Calculated properties

Ta₂TiC₃ (space group P-3m1), silicon at the carbon position (Si_C) (site 4 of 4), 1/24 substitution by DFT-PBEsol -> ΔE_sub 3.84 eV
Zr₆GeSb₂ (space group P-62m), (10-10) face, 13.0 Å slab by BEEF-vdW (remark: doubtful: it includes the strain energy of another functional's geometry) -> specific surface energy 1.56 J/m2
CaV2O6 (space group C2/c), (001) surface, 11.1 Å film by DFT-r2SCAN -> specific surface energy 0.63 J/m2
Mg14AlSn (space group Amm2), neutral Al-on-Mg antisite (site 2 of 7), 32-atom cell by DFT-PBEsol (remark: doubtful) -> near-Fermi-level density of states (DOS, window half-width ≈ 0.4 eV) 0.406 states/eV per atom
AgCu₅ (space group Cmmm) by BEEF-vdW (remark: doubtful: it includes the strain energy of another functional's geometry) -> formation enthalpy 0.09 eV atom⁻¹
TiTaFeCo (space group F-43m), (110) face, 4.2 Å slab by PBEsol+SOC -> electron work function 4.33 eV
demicheleite-(Cl) (BiSCl) (space group Pnma), neutral vacant bismuth site (Vac_Bi), cell size N_atoms = 24 by rev-vdW-DF2 -> net magnetic moment of the simulation cell (spin only) 1 μ_B, largest local spin magnetic moment μ_spin 0.181 μ_B
Sc₃Ir₂Cu (space group P4/mmm), (110) face, 6.7 Å slab by BEEF-vdW -> electron work function 4.04 eV
In₆Ga₃BP₄As₆ (space group C2) by MACE-MPA-0 (machine-learned potential) -> formation enthalpy -0.18 eV atom⁻¹
Ca₂SiO₄ (space group C2/c), (001) face, 14.9 Å slab by WC (remark: doubtful: it includes the strain energy of another functional's geometry) -> specific surface energy 0.69 J/m2
3R-ScCuO₂, lead at the scandium position (Pb_Sc), 1/13 substitution by MN15 -> net magnetic moment of the simulation cell (spin only) 1 μ_B, largest local spin magnetic moment μ_spin 0.293 μ_B
LiPb₅Cd₂Te₈ (space group P1), close dopant pair by DFT-HSE06 (remark: doubtful: it includes the strain energy of another functional's geometry) -> energy change ΔE on forming the pair from isolated defects 0.346 eV
NaLi₅Te₂F₂ (space group I4/mmm) by WC (remark: doubtful) -> harmonic average of the effective mass of holes over crystal directions 0.355 m_0
V₂NbMoTe₈ (space group Pmm2), neutral hydrogen interstitial (Hᵢ), pure-element reservoirs, 24-atom supercell by rVV10 -> formation energy E_f -0.37 eV
MgScNiCu (space group F-43m), neutral magnesium-on-copper antisite defect (Mg_Cu), cell size N_atoms = 32 by DFT-r2SCAN -> average outward relaxation of the first-neighbor shell around the defect 0.096 Å, largest host-atom relaxation distance 0.113 Å
Ta₃Te₂ (space group I4/mmm) by DFT (LDA) -> near-Fermi-level density of states (DOS, window half-width ≈ 0.2 eV) 0.484 states/eV per atom
TiAu₂Zn₂ (space group Cmcm) by DFT-PBEsol -> formation enthalpy -0.31 eV atom⁻¹
Sn₂Ge₂SeTe₃ (space group Cm) by DFT-PBEsol -> calculated band gap 0.22 eV
InAl₆N₇ (space group Imm2), magnesium at the aluminum position (Mg_Al) (site 2 of 3), x_Mg = 16.7% by DFT-HSE06 -> calculated largest energy gap near the Fermi level 2.593 eV, calculated E_LUMO − E_HOMO 0.000 eV
Li₂NiIn (space group F-43m), (110) face, 10.8 Å slab by WC -> near-Fermi-level density of states (DOS, window half-width ≈ 0.2 eV) 0.478 states/eV per atom
Pd₂Ni₂SnGe (space group P-1) by DFT-PBEsol -> formation enthalpy -0.40 eV atom⁻¹
luberoite (Pt₅Se₄) by DFT-r2SCAN -> avg. distance from Se to its 4 NNs 2.501 Å
2H-WS₂ (space group P6₃/mmc), freestanding sheet, 1-layer by DFT (LDA) -> calculated band gap 1.84 eV [lab value: WS2 (monolayer, P63/mmc): optical gap = 1.97 eV (monolayer, photoluminescence)]
MgFe₂ (space group P6₃/mmc) by DFT-r2SCAN -> formation enthalpy 0.15 eV atom⁻¹